First-principles data

When CoPd (space group R-3m, rhombohedral) is calculated with PBE, the volume is 13.4 Å^3/atom.
When Ag is calculated with PBE, the volume is 17.8 Å^3/atom. In the lab, it shows a volume of 17.05 Å³/atom (293 K, diffraction).
When AuIn4 (space group Ccce) is calculated with SevenNet-0 (machine-learned potential), the volume is 25.6 Å^3/atom.
When CsTlO (space group P-1, triclinic) is calculated with PBEsol, the volume is 27.5 Å^3/atom.